Computed values

Zr<sub>3</sub>AlS [#63]
functional: GGA-PBEsol
mean density of states in a window of roughly ±0.2 eV centred on E<sub>F</sub>: 0.779 states/eV per atom
Hill shear modulus: 52.08 GPa
Young's modulus E in the Hill approximation: 137.2 GPa
Poisson's ratio from the Hill-averaged bulk and shear moduli: 0.318
polycrystalline longitudinal elastic wave velocity v<sub>l</sub>: 5.876 km/s
transverse elastic wave velocity in the polycrystal: 3.038 km/s

Na<sub>3</sub>Zn [#225]
functional: GGA-PBEsol
second-order elastic constant C<sub>44</sub>: 9.44 GPa
Poisson's ratio from the Hill-averaged bulk and shear moduli: 0.360

corundum-type Ti<sub>2</sub>O<sub>3</sub> [#167], +3% strain along [1-100], no Poisson relaxation
functional: GGA-PBEsol
mean density of states in a window of roughly ±0.2 eV centred on E<sub>F</sub>: 0.553 states/eV per atom
energy difference ΔE with respect to the unstrained lattice: 9.162 meV/atom
uniaxial stress σ (positive in tension): 10.01 GPa

Co<sub>2</sub>B [#70]
functional: OFR2
mean density of states in a window of roughly ±0.4 eV centred on E<sub>F</sub>: 0.893 states/eV per atom
spin polarization near the Fermi level: -46.48 %
largest single-site spin moment (m<sub>max</sub>): 1.177 μ_B
observed: Co2B (tetragonal CuAl2-type, I4/mcm): ordered moment = 0.8 μB (for Co)

Mg2ScBiO6 [R3]
functional: HSEsol
electron effective mass m*: 0.55 m_0

Sr<sub>2</sub>Ni<sub>4</sub>Si<sub>3</sub> [#119]
functional: OFR2
remark: doubtful
mean density of states in a window of roughly ±0.2 eV centred on E<sub>F</sub>: 0.713 states/eV per atom

VReSe<sub>3</sub>Te [#6]
functional: rev-vdW-DF2
cell volume per atom: 21 Å^3/atom

GeSn<sub>4</sub>S<sub>7</sub>Se<sub>3</sub> [#156]
functional: HSE06 hybrid DFT
computed band-gap energy: 0.7 eV

Zr3NiO [Cmcm], -2% biaxial strain in the (001) plane
functional: GGA-PBEsol
cell volume per atom: 15 Å^3/atom

NbI5 [P-1], at 2 GPa
functional: HSE06+D3(BJ)
computed band-gap energy: 1.1 eV
observed: NbI5 (phase not stated) at ambient pressure: band gap = 1.0 eV

Ni3C [P6322]
functional: r2SCAN meta-GGA
cell volume per atom: 10 Å^3/atom

BeFe<sub>2</sub>Si [#225]
functional: GGA-PBEsol
cell volume per atom: 10 Å^3/atom

Cr<sub>8</sub>Ta [#139]
functional: GGA-PBEsol
mean density of states in a window of roughly ±0.2 eV centred on E<sub>F</sub>: 0.634 states/eV per atom

AuAgS4 [P2/c], +3% biaxial strain in the (001) plane
functional: r2SCAN meta-GGA
cell volume per atom: 22 Å^3/atom

Ba2SrInO [P4/mmm]
functional: HSE06 hybrid DFT
computed band-gap energy: 0.0 eV

Nb3Mn2Ag [P4/mmm]
functional: r2SCAN meta-GGA
mean density of states in a window of roughly ±0.2 eV centred on E<sub>F</sub>: 0.631 states/eV per atom
Hill shear modulus: 74.56 GPa
Young's modulus E in the Hill approximation: 196.8 GPa
second-order elastic constant C<sub>11</sub>: 331.5 GPa
second-order elastic constant C<sub>12</sub>: 117.0 GPa
second-order elastic constant C<sub>13</sub>: 126.5 GPa